1. rhombohedral Mg2STe (R3m, #160): DFT (r2SCAN) calculated max. energy gap near EF 2.093 eV, calculated highest occupied to lowest unoccupied eigenvalue gap 2.093 eV
2. rhombohedral Br6InNaSr2 (R3, #146): DD-RSH-CAM calculated max. energy gap near EF 5.433 eV, calculated highest occupied to lowest unoccupied eigenvalue gap 5.433 eV
3. triclinic CaGe2O5 (P-1, #2): DD-r²SCANH calculated max. energy gap near EF 6.127 eV, calculated highest occupied to lowest unoccupied eigenvalue gap 6.127 eV
4. monoclinic Cu2Ga2STe3 (C2, #5), Hg-on-Cu substitution, 1 in 8: r²SCAN+SOC calculated max. energy gap near EF 0.435 eV, calculated highest occupied to lowest unoccupied eigenvalue gap 0.000 eV
5. trigonal Ga3SSe2 (P3m1, #156): HSE06+D3(BJ) calculated max. energy gap near EF 1.790 eV, calculated highest occupied to lowest unoccupied eigenvalue gap 1.790 eV
6. tetragonal BaO3Zr (I4/mcm, #140), C-on-O substitution (6-fold site), 1 in 24: DFT (PBEsol) (remark: doubtful) calculated max. energy gap near EF 1.021 eV [expt.: undoped BaO3Zr (cubic perovskite, Pm-3m): band gap = 5.33 eV]
7. dreyerite (BiO4V), Co-on-Bi substitution, 1 in 8: RS-DDH calculated max. energy gap near EF 2.583 eV, calculated highest occupied to lowest unoccupied eigenvalue gap 2.583 eV, cell spin magnetic moment 4 Bohr magnetons, max. atomic spin moment ms 3.131 Bohr magnetons
8. Cd4S3Se (P-4m2), neutral Se vacancy, 32-atom cell: HISS calculated max. energy gap near EF 2.224 eV, calculated highest occupied to lowest unoccupied eigenvalue gap 2.224 eV
9. fischesserite Ag3AuSe2, Mg-on-Au substitution, 1 in 4: DFT (r2SCAN) calculated max. energy gap near EF 0.201 eV, calculated highest occupied to lowest unoccupied eigenvalue gap 0.000 eV [expt.: undoped Ag3AuSe2 (I4132): band gap = 0.9 eV (powder, diffuse reflectance)]
10. orthorhombic In2STe2 (Fdd2, #43), neutral interstitial S, 30-atom cell: hybrid DFT (HSE06) calculated max. energy gap near EF 1.893 eV, calculated highest occupied to lowest unoccupied eigenvalue gap 1.893 eV
11. trigonal AlGaSeTe (P3m1, #156): HSE06+D3(BJ) calculated max. energy gap near EF 1.399 eV, calculated highest occupied to lowest unoccupied eigenvalue gap 1.399 eV
12. rhombohedral BiBr6CsLi2 (R-3, #148), Na-on-Li substitution, 1 in 6: hybrid DFT (HSE06) calculated max. energy gap near EF 4.257 eV, calculated highest occupied to lowest unoccupied eigenvalue gap 4.257 eV
13. tetragonal F7K2Mn2Rb (I4/mmm, #139), Ga-on-Mn substitution, 1 in 4: DFT (r2SCAN) (remark: not the ground state; doubtful) calculated max. energy gap near EF 0.616 eV, calculated highest occupied to lowest unoccupied eigenvalue gap 0.583 eV
14. tetragonal Ba3CaSe4 (P4/mmm, #123), neutral Ba vacancy (site 1 of 2), 32-atom cell: hybrid DFT (HSE06) (remark: doubtful: the moment doesn't fit the electron count, so bands are partly filled on this k-mesh) calculated max. energy gap near EF 2.728 eV, calculated highest occupied to lowest unoccupied eigenvalue gap 0.000 eV, cell spin magnetic moment 0.757 Bohr magnetons, max. atomic spin moment ms 0.155 Bohr magnetons
15. K2PtAs2 (C2/c), neutral As interstitial, 30-atom cell: PBE0 (remark: doubtful: a hybrid seldom loses a moment, so this one has probably kept a false state from its start) calculated max. energy gap near EF 1.034 eV, calculated highest occupied to lowest unoccupied eigenvalue gap 0.000 eV, cell spin magnetic moment 0.000 Bohr magnetons, max. atomic spin moment ms 0.000 Bohr magnetons
16. cubic O3Y2, Si-on-O substitution, 1 in 24: hybrid DFT (HSE06) calculated max. energy gap near EF 2.489 eV, calculated highest occupied to lowest unoccupied eigenvalue gap 2.348 eV [expt.: undoped O3Y2 (Ia-3): band gap = 5.6 eV (approximate value)]